LDA predicts that TaMoS3Se in No. 156 (-0.5% biaxial strain parallel to (0001)) has a calculated band gap of 0.00 eV.

PBEsol gives Hf3P2S3 in No. 189 (uniaxially strained by +2.4% along [11-20]) a calculated band gap of 0.00 eV.

WC predicts that Ti6CN5 in No. 12 (+3% biaxial strain parallel to (001)) has a calculated band gap of 0.00 eV.

GW (G0W0 from PBE) predicts that GaBP2 in No. 115 has a calculated band gap of 1.10 eV.

RPBE predicts that PbZnTe2 in R3m has a calculated band gap of 0.79 eV.

HSE06@PBE predicts that SiC in No. 156 (uniaxially strained by +3% along [0001]) has a calculated band gap of 2.57 eV. Experiment gives unstrained SiC (hexagonal, P63mc) a band gap of 3.26 eV.

WC gives Sn2GeSiO8 in Cmmm a calculated band gap of 1.36 eV.

PBEsol predicts that Cu2InScO4 in No. 12 (lattice fixed to that of Cu2InAlO4) has a calculated band gap of 1.45 eV.

PW91 predicts that orthorhombic ZnGeN2 in Pna21 has a calculated band gap of 1.71 eV. In the lab, it shows a band gap of 3.2 eV (powder, diffuse reflectance at room temperature).

HSE06 gives TiGe in F-43m (remark: doubtful: the step to a band edge, which was taken from another method's bands, may not hold here) a calculated band gap of 0.80 eV.

r2SCAN predicts that GaAl3O6 in Cm has a calculated band gap of 4.40 eV. Measurements on GaAl3O6 (alloy, R-3c) find a band gap of 7.88 eV (film, XPS energy-loss onset).

PBE gives Cd2AsBr in No. 156 (lattice fixed to that of Cd2AsCl) a calculated band gap of 0.00 eV.

LDA gives Ca4Au2PbBi in R-3m a calculated band gap of 0.00 eV.

HSE06 predicts that antifluorite Na2O has a calculated band gap of 3.42 eV.

PBE predicts that Mo2Ti3N5 in Immm has a calculated band gap of 0.00 eV.

HSE06@PBE predicts that rutile GeO2 in No. 136 (+6.75% [100]/[001] shear strain) has a calculated band gap of 2.94 eV. In the lab, unstrained GeO2 (rutile, P42/mnm) shows a band gap of 4.6 eV (single crystal, spectroscopic ellipsometry).

GFN1-xTB (tight binding) gives SnGe9Si6 in No. 156 (-2.4% biaxial strain parallel to (0001)) a calculated band gap of 0.00 eV.

PBEsol predicts that NbSF2 in No. 123 (-4.5% biaxial strain in (001), no Poisson relaxation) has a calculated band gap of 0.00 eV.

vdW-DF-cx predicts that InB3N4 in No. 215 has a calculated band gap of 3.39 eV.

HSE06 predicts that CdSnGe2O4 in No. 107 (lattice fixed to that of MgSnGe2O4) has a calculated band gap of 0.71 eV.

r2SCAN gives Pb2SnTiO6 in No. 25 a calculated band gap of 2.71 eV.

PBE predicts that face-centered cubic Pt (1.5 GPa) has a calculated band gap of 0.00 eV. Measurements on Pt (Fm-3m) at ambient pressure find a band gap of 0 eV (a metal, no gap).

PBE+D4 gives Sr4Bi3 in No. 220 (+1.2% [110]/[001] shear strain) a calculated band gap of 0.00 eV.

mBJ predicts that SnSiC2 in No. 186 (P3m1 configuration, 50% heteroatomic pairs) has a calculated band gap of 2.26 eV.

r²SCAN+rVV10+SOC predicts that Mo5B6 in No. 65 has a calculated band gap of 0.00 eV.

PBEsol predicts that GeSi3C3Sn in No. 156 (+1.5% biaxial strain in (10-10), no Poisson relaxation) has a calculated band gap of 0.00 eV.

PBE predicts that Cs2FeCdC6N6 in No. 225 (-2.4% biaxial strain parallel to (001)) has a calculated band gap of 4.18 eV.

PBEsol+D3(BJ) predicts that a 2D form of Cd3Pb2SiCl18 has a calculated band gap of 1.27 eV.

PBE predicts that TaNb5C2N4 in No. 12 (+0.8% biaxial strain parallel to (010)) has a calculated band gap of 0.00 eV.

RPBE predicts that CaCdSn2 in P4/mmm has a calculated band gap of 0.00 eV.

LDA gives Al4TeSe2S in No. 156 a calculated band gap of 0.65 eV.

HSE06@PBE gives AlBNP in No. 187 (uniaxially strained by -1% along [11-20]) a calculated band gap of 0.44 eV.